DFT results

According to HSE06, CaLaIn4 in F-43m (remark: without LO-TO splitting) has an ω_max(Γ) of 188 1/cm.
According to PET-OMAD-S (machine-learned potential), wurtzite-stannite Cu2CdGeS4 in Pmn21 (+1.6% uniaxial strain along [001], other dimensions held) has an E_strain of 2.042 meV per atom and a σ (uniaxial, tension positive) of 2.113 GPa.
According to PBEsol, LuGaSn2 in P4/nmm (remark: without LO-TO splitting) has an ω_max(Γ) of 161 1/cm.
According to vdW-DF, Cs3NbO4 in Imm2 (+1.5% biaxial strain in the (001) plane, other dimensions held) (remark: doubtful) has a reciprocal of the direction-averaged inverse hole effective mass of 6.512 m₀.
According to r2SCAN, Ag2CdCu3Ga2S8 in P1 (under 8 GPa) has a volume of 18.5 A^3/atom.
According to LDA, Co5Ni in Cmmm (-0.8% strain applied along the [100] axis) has a magnetization M of 1.43 μB/atom.
At the LDA level, Hf2Zn3Al3 in Pmmm shows a D(E) averaged from about 0.2 eV below to about 0.2 eV above EF of 0.273 states/eV per atom.
According to PET-OMat-S (machine-learned potential), Al3B3N3SbP2 in P31m (+0.75% (0001) biaxial strain) has a volume of 12.7 A^3/atom.
According to r2SCAN, Ti7Ni6 in R-3m (+1.5% (0001) biaxial strain) has a computed band gap of 0.00 eV.
At the r²SCAN+rVV10 level, C10H6Cl2AuI4N2 in P-1 shows a D(E) averaged from about 0.4 eV below to about 0.4 eV above EF of 0.112 states/eV per atom.
According to HSE06, Mg2HfGeO6 in R3 (46% unlike-species pairs, R3 ordering) has a unit cell dimension a of 5.123 angstrom, a lattice parameter c of 13.81 angstrom, a ρ of 6.278 g/cm³ and a mean nearest-neighbor separation of 1.949 angstrom.
At the LDA level, Ag2CO3 in P21/m (-1% uniaxial strain along [001]) (remark: doubtful) shows a reciprocal of the direction-averaged inverse hole effective mass of 1.259 m₀.
According to HSE06, Rb2LiScH6 in Fm-3m has a volume of 15.3 A^3/atom.
According to HISS, MgVN2 in R-3m (ferromagnetic (0001) planes stacked antiferromagnetically) (remark: doubtful) has a computed band gap of 1.78 eV.
At the r2SCAN level, CaMgW4O10 in Amm2 shows an E_f of -2.08 eV per atom.
At the PBEsol+DMFT level, Ti3Ag3Au in Cmcm (44% unlike-species pairs, Cmcm ordering) shows a computed band gap of 0.00 eV.
At the MACE-MPA-0 (machine-learned potential) level, Zn2Ta3O8 in C2/m shows a Hill shear modulus of 27.23 GPa, an E_Hill of 75.34 GPa, a Poisson's ratio from the Hill-averaged bulk and shear moduli of 0.383, an aggregate compressional wave velocity VP of 4.189 km s⁻¹, a shear sound speed (polycrystalline) of 1.822 km s⁻¹ and a Debye temperature (elastic) of 264.1 K.
At the EV93 level, Sn2SiGeO8 in I-4m2 shows a reciprocal of the direction-averaged inverse hole effective mass of 2.878 m₀.
At the PBEsol level, RbMnVF6 in P312 shows a magnetization M of 0.78 μB/atom.
According to rSCAN, SnGe in P-6m2 has a D(E) averaged from about 0.2 eV below to about 0.2 eV above EF of 0.026 states/eV per atom.
At the HSE06 level, MgSbS2I in C2/m shows a computed lowest direct bandgap of 2.009 eV.
According to r2SCAN, Ag2ZnSiS4 in Pc (+1.5% uniaxial strain along [001], other dimensions held) has an average electron effective mass of 0.22 m₀.
At the HSE06 level, L10 CoPt in P4/mmm (+3.38% [100]/[001] shear strain) shows a magnetization M of 1.34 μB/atom. In experiments on unstrained CoPt (P4/mmm), the net moment is 1.2 μB/atom.
At the PBEsol level, CsRbBr2Cl4 in R-3m shows an E_f of -1.19 eV per atom.